cubic perovskite SrNbO3 (Pm-3m), +1% biaxial strain in the (001) plane by PBE => density of states within about 0.2 eV of the Fermi level 0.256 states/eV per atom, energy relative to the unstrained cell 2.582 meV/atom, mean in-plane stress, positive in tension 3.364 GPa
tetragonal TlYGe2N4 (I-4, no. 82), at the lattice parameters of TlBiGe2N4 by PBEsol => theoretical smallest direct gap 0.972 eV
monoclinic InGa5P3As3 (Cm, no. 8), -2.25% (001) biaxial strain, out-of-plane dimension fixed by GFN1-xTB (tight binding) => energy relative to the unstrained cell 12.05 meV/atom, mean in-plane stress, positive in tension -3.832 GPa
trigonal NbWS2Se2 (P3m1, no. 156), ε_biax = -2.4% in the (0001) plane by PBE+D3(BJ) => volume 18.4 Å³ per atom
Mg5ZnO6 (Cmmm) by PBEsol+D3(BJ) => theoretical smallest direct gap 3.933 eV
In2GeSiO7 (Cm), +0.8% biaxial strain in the (100) plane by HSE06@PBE => theoretical band gap 4.20 eV
In5AlAs6 (P3m1), -0.75% biaxial strain in the (0001) plane by PET-MAD-S 1.6+D3(BJ) (machine-learned potential) => energy relative to the unstrained cell 1.212 meV/atom, mean in-plane stress, positive in tension -0.949 GPa
monoclinic ordered GaAs0.8Sb0.2 (Cm, no. 8) by revTPSS => theoretical band gap 0.29 eV
monoclinic ordered Sc0.75Al0.25N (Pm, no. 6), +2% [100] uniaxial strain by CHGNet 0.3.0 (machine-learned potential) (remark: doubtful) => energy relative to the unstrained cell 3.212 meV/atom, uniaxial stress, positive in tension 3.073 GPa
HfGeO4 (P2/c) by PBEsol (remark: doubtful) => hole mass (harmonic mean over directions) 2.463 m_e
rhombohedral TaW2N3 (R32, no. 155), ε_biax = +3% in the (0001) plane by r2SCAN => volume 10.9 Å³ per atom
tetragonal Sr2Cu3O4Br2 (I4/mmm, no. 139), uniaxially strained by +1% along [001], zero transverse strain by r2SCAN => density of states within about 0.4 eV of the Fermi level 0.178 states/eV per atom, spin polarisation near the Fermi level 15.27 %, largest spin moment on one atom 0.622 μB
rhombohedral YCu3Te3 (R-3, no. 148) by mBJ => theoretical band gap 0.86 eV; vs expt.: YCu3Te3 (trigonal, P-3): band gap = 0.72 eV (thermal gap from conductivity)
cubic ordered Mg2Sn0.5Si0.5O4 (F-43m, no. 216) by PBEsol => lattice constant a 8.355 Å, density 4.236 g/cm³, mean distance to the nearest neighbour 1.873 Å, shortest distance from Si to its first shell of neighbours 1.698 Å, longest distance from Si to its first shell of neighbours 1.698 Å
W3C (Pnma) by LAK => density of states within about 0.4 eV of the Fermi level 0.371 states/eV per atom
galena (lead monosulfide) (Fm-3m, no. 225), P = 1.5 GPa by PBE => volume 26.3 Å³ per atom; vs expt.: PbS (Fm-3m) at ambient pressure: volume = 26.06 Å³/atom (250 K, diffraction)